Benchmark for ThIn (Pbcm)

Volume: lab: 29.22 Å³/atom (diffraction) | calculated: DFT-r2SCAN 29.5 Å³/atom